First-principles data

compound, space group, functional, volume [Å³/atom], lab value
HoAu2, I4/mmm, RPBE, 21.6, volume = 20.15 Å³/atom (diffraction)